Simulation summary

crystal & symmetry & measured & method & volume [Å³ per atom] \\
\hline
copper indium telluride (CuInTe2) & C2/m & CuInTe2 (I-42d): volume 29.33 Å³/atom (diffraction) & PBE+D4 & 24.5 \\
IGZO (InGaZnO4) & R3m & - & PET-OMat-S (machine-learned potential) & 12.2 \\
Fe4Co & Fmmm & - & PBEsol & 10.9 \\
Mg2Cd3Te5 & Imm2 & - & PBEsol & 33.6 \\